According to PBE+D3(BJ), cubic InN has a volume of 16.0 Å³/atom. In the lab, InN (P63mc) shows a volume of 15.39 Å³/atom (diffraction).